According to HSE06 hybrid DFT, a film with its surfaces parallel to the (110) planes of IrRuSc2 (around 9 Å in thickness) has an electronic DOS in a window of about ±0.2 eV centered on the Fermi energy of 0.578 states/eV per atom.
According to DFT (PBEsol), Cl5Fr2MoO (I4mm) has a magnetization M of 0.11 μB per atom.
At the TM level, the Mo3Nb2Si10 (010) surface (Fmmm) (8.0-Å-thick slab) shows a work function φ of 4.36 eV.
In the lab, Co (Fm-3m) shows a volume of 11.13 Å³/atom (291 K, diffraction). At the DFT (PBEsol) level, cobalt (Co) (Fm-3m) shows a V/N of 10.4 A^3/atom.
Measurements on Pd (Fm-3m) find a work function of 5.22 eV (polycrystal, photoelectric effect). According to r2SCAN meta-GGA, the face-centered cubic palladium (311) surface (3.5-Å-thick slab) has a work function φ of 4.72 eV.
According to HSE06 hybrid DFT, Se substituting for Br (site 1 of 2) in Li2BrI (Cm) (1 in 12) has a calculated maximum bandgap in the neighbourhood of the Fermi energy of 3.389 eV, a calculated gap between the highest occupied and lowest unoccupied levels of 1.656 eV, a total spin magnetic moment of the cell of 1 Bohr magnetons and a maximum site-projected spin moment of 0.575 Bohr magnetons.
At the r²SCAN+SOC level, the AgAu2Zn (110) surface (P4/mmm) (4.2-Å-thick slab) shows a surface energy σ of 0.97 J m⁻².
According to DFT (PBEsol), Bi replacing Se (site 4 of 4) in Cd2MgSSe2 (Cm) (1 out of 12) has a total spin magnetic moment of the cell of 1 Bohr magnetons and a maximum site-projected spin moment of 0.260 Bohr magnetons.
According to r2SCAN meta-GGA, AsRh2Sb (P2_1/c) has a unit cell dimension a of 7.487 Å, a lattice constant b of 6.310 Å, a cell parameter along the c axis of 5.807 Å, a volumetric mass density of 9.745 g/cm^3, an average nearest-neighbor distance of 2.492 Å and a conventional unit-cell parameter β of 90.19 °.
According to DFT (PBEsol), Ag3AuBa3 (C2/m) has a Debye temperature (elastic) of 145.5 K.
In the lab, undoped Ge2OS6Sr2Zn (tetragonal, P-421m) shows a band gap of 3.0 eV. According to HSE06 hybrid DFT, Bi replacing S (next to 1 Ge) in Ge2OS6Sr2Zn (P-42_1m) (1 out of 12) (remark: doubtful: a hybrid seldom loses a moment, so this one has probably kept a false state from its start) has a calculated maximum bandgap in the neighbourhood of the Fermi energy of 0.971 eV, a calculated gap between the highest occupied and lowest unoccupied levels of 0.000 eV, a total spin magnetic moment of the cell of 0.000 Bohr magnetons and a maximum site-projected spin moment of 0.000 Bohr magnetons.
According to WC, Pb replacing Au in As2Au3K3 (R-3m) (1 out of 12) has a calculated gap between the highest occupied and lowest unoccupied levels of 0.000 eV.